Computed values

## ordered Ge0.5Si0.5O2 (P-421m, no. 113), neutral Vac_{O} (next to 2 Ge and 1 Si), 24-atom cell
r2SCANh results
calculated maximum bandgap in the neighbourhood of the Fermi energy: 4.039 eV
calculated energy gap between occupied and unoccupied states: 4.039 eV

## ScInGa2O6 (P-3m1), Ge substituting for Ga, 1 in 6
LDA results
calculated maximum bandgap in the neighbourhood of the Fermi energy: 1.864 eV
calculated energy gap between occupied and unoccupied states: 0.000 eV

## CdHgZnS3 (P3m1, no. 156), neutral Hg_{Zn}, under +2% of biaxial strain in the (0001) plane (on the ordered crystal's own axes), 24-atom cell
HSE06@PBE results
calculated maximum bandgap in the neighbourhood of the Fermi energy: 1.250 eV
calculated energy gap between occupied and unoccupied states: 1.250 eV

## cubic ZnS
BLYP+D3(BJ) results
calculated maximum bandgap in the neighbourhood of the Fermi energy: 2.508 eV
calculated energy gap between occupied and unoccupied states: 2.508 eV
measured: band gap 3.54 eV (zincblende, 300 K, direct)

## Hf2ZrTiO8 (P-42m, no. 111), neutral Vac_{Hf}, 24-atom cell
PBEsol results
remark: doubtful
calculated maximum bandgap in the neighbourhood of the Fermi energy: 3.476 eV

## ordered In0.5Al0.5N (Cm, no. 8), Sb_{N} (site 2 of 6), 1 in 18
r²SCAN results
calculated maximum bandgap in the neighbourhood of the Fermi energy: 0.300 eV
calculated energy gap between occupied and unoccupied states: 0.122 eV
measured: In0.5Al0.5N (alloy, wurtzite, P63mc): optical gap 2.56 eV (film, sputtered on sapphire, degenerate n-type 10^20-10^21 cm-3, Burstein-Moss shifted)

## calcite-type CoCO3
PW91 results
calculated maximum bandgap in the neighbourhood of the Fermi energy: 0.944 eV
calculated energy gap between occupied and unoccupied states: 0.484 eV

## In4Ga2PAs5 (P3m1, no. 156), Si_{As} (site 2 of 5), 1 in 15
LAK results
calculated maximum bandgap in the neighbourhood of the Fermi energy: 0.428 eV
calculated energy gap between occupied and unoccupied states: 0.000 eV

## InGaAl2N4 (Pm, no. 6), Ge_{Al} (site 2 of 2), 12.5% Ge
LDA results
calculated maximum bandgap in the neighbourhood of the Fermi energy: 1.770 eV
calculated energy gap between occupied and unoccupied states: 0.000 eV

## ordered In0.5Ga1.5O3 (Cm, no. 8)
HSE06@PBE results
calculated maximum bandgap in the neighbourhood of the Fermi energy: 3.595 eV
calculated energy gap between occupied and unoccupied states: 3.595 eV
measured: In0.5Ga1.5O3 (alloy, monoclinic beta-Ga2O3 type (dominant), C2/m): band gap 4.55 eV (film)

## Mg5ZnO6 (C2/m, no. 12), neutral Vac_{Mg} (site 3 of 3), 24-atom cell
r²SCAN results
calculated maximum bandgap in the neighbourhood of the Fermi energy: 4.510 eV
calculated energy gap between occupied and unoccupied states: 0.000 eV

## ordered In0.5Ga0.5Te (P-6m2, no. 187), neutral Vac_{In}, 32-atom cell
PBE+D3(BJ) results
calculated maximum bandgap in the neighbourhood of the Fermi energy: 0.312 eV
calculated energy gap between occupied and unoccupied states: 0.000 eV

## ordered MoS0.5Se1.5 (P3m1, no. 156)
r2SCAN+D3(BJ) results
calculated maximum bandgap in the neighbourhood of the Fermi energy: 0.850 eV
calculated energy gap between occupied and unoccupied states: 0.850 eV

## ordered Ge0.25Si0.75O2 (Cmmm, no. 65)
mBJ results
calculated maximum bandgap in the neighbourhood of the Fermi energy: 5.554 eV
calculated energy gap between occupied and unoccupied states: 5.554 eV

## alpha-Li3AlH6, Hg_{Al} (site 2 of 2), 1 in 4
PBE results
remark: doubtful: the moment doesn't fit the electron count, so bands are partly filled on this k-mesh
calculated maximum bandgap in the neighbourhood of the Fermi energy: 2.141 eV
calculated energy gap between occupied and unoccupied states: 0.000 eV

## GeBi3SbSe7 (P3m1, no. 156), neutral Sb_{i}, 36-atom cell
r2SCAN+rVV10 results
calculated maximum bandgap in the neighbourhood of the Fermi energy: 0.240 eV
calculated energy gap between occupied and unoccupied states: 0.000 eV